DFT results

Formula  Space group  Case  Functional  Volume [Å³ per atom]  expt.
BaSrZn4Bi4  Pmmn, orthorhombic  2/2 SL  PBEsol  26.9  -
Sc4Mn4Si3Ge  Pm, monoclinic  -  PBEsol  15.0  -
scandium orthoaluminate  Pm-3m, cubic  -  MACE-MPA-0 (machine-learned potential)  9.6  ScAlO3 (Pnma): volume 9.30 Å³/atom (diffraction)
germanium carbide  Cmmm, orthorhombic  -  r²SCAN  16.2  -
TaIr2  Cmmm, orthorhombic  -  r²SCAN  15.3  -
Mo2RhNi  Pmmn, orthorhombic  -  SevenNet-0 (machine-learned potential)  14.0  -
CaNi2GeSi  P4/nmm, tetragonal  -  HSE06  15.5  -
NiAs-type IrSn  -  -  PBEsol  19.1  volume 19.05 Å³/atom (diffraction)
ZrWSe4  Cm  -  rVV10  23.3  -
HfTaSi  Pnma, orthorhombic  -  PBEsol  17.3  -
Ba2Ag2BiSb  P-6m2, hexagonal  1/1 SL  r²SCAN  32.7  -
YCu3AsP  P-3m1, trigonal  2/2 SL  SCAN+rVV10  15.1  -